revPBE gives hexagonal WReSe₄ (#187) (at 2 gigapascals) a calculated band gap of 0.00 eV.

PBE+D3(BJ) predicts that hexagonal W₃TaS₈ (#187) has a calculated band gap of 0.00 eV.

GGA-PBE gives trigonal InGa₂Al₃P₆ (#157) a bulk modulus of 76 GPa.

MACE-MPA-0 (machine-learned potential) gives tetragonal KBiSn₂O₆ (#123) a shear modulus (Hill average) of 74.08 GPa, a Young's modulus (Hill average) of 189.3 GPa, an elastic constant C11 of 245.7 GPa, an elastic constant C12 of 75.33 GPa, an elastic constant C13 of 87.51 GPa and an elastic constant C33 of 289.9 GPa.

GGA-PBEsol predicts that orthorhombic LuVCd (#42) has a calculated band gap of 0.00 eV.

Experimentally, ScMnO3 (hexagonal, P63cm) has an ordered moment of 4 μB (for Mn, 4.2 K, approximate). GGA-PBE gives hexagonal ScMnO₃ (#194) a density of states within about 0.2 eV of the Fermi level of 0.140 states/eV per atom, a spin polarisation near the Fermi level of -3.38 % and a largest spin moment on one atom of 3.762 μB.

GGA-PBEsol predicts that SnGeSi2O8 (Imm2) (-2% biaxial strain in the (010) plane) has a hole mass (harmonic mean over directions) of 1.330 m_e and a mean in-plane stress, positive in tension of -15.54 GPa.

GGA-PBE predicts that orthorhombic ordered Ga₀.₅Al₀.₅As (#21) has a volume of 23.7 Å³/atom.

SevenNet-l3i5 (machine-learned potential) gives monoclinic CoMnV₂O₇ (#5) (remark: without LO-TO splitting) a top optical phonon of 845 cm-1.

GGA-PBE predicts that orthorhombic TiMoSi₄ (#22) (under uniaxial strain of +1.5% in the [001] direction) has a density of states within about 0.2 eV of the Fermi level of 0.370 states/eV per atom, an energy relative to the unstrained cell of 3.004 meV/atom and a uniaxial stress, positive in tension of 4.492 GPa.

BLYP predicts that CdHgZnTe3 (Cm) (Cm order with 57% unlike pairs) (remark: doubtful: it includes the strain energy of another functional's geometry) has an energy relative to the Cm order with 71% unlike pairs of -0.393 meV/atom.

B3LYP gives hexagonal HgSnS₂ (#187) (in the CdSnS₂ lattice) a calculated smallest direct gap of 1.083 eV.

PET-OMat-S+D3(BJ) (machine-learned potential) predicts that trigonal HfSnS₄ (#164) (under uniaxial strain of +1% in the [112̄0] direction) has a volume of 22.2 Å³/atom.

LDA (VWN) predicts that purple plague (AuAl2) (Fm-3m) (+1% uniaxial strain along [111]) has a density of states within about 0.2 eV of the Fermi level of 0.307 states/eV per atom and a mean Fermi velocity of 10.83 10⁵ m/s.

GGA-PBE gives a sheet of VSn3S8 (+1.5% biaxial strain in its plane) (remark: doubtful: the cells may be in different spin or electronic states, so their differences needn't come from the stated change) a net moment of 0.08 μB/atom.

When Eu2PdSi3 (P6/mmm) is measured, the volume is 21.77 Å³/atom (diffraction). PBE+U predicts that hexagonal Eu₂PdSi₃ (#191) has a volume of 22.5 Å³/atom.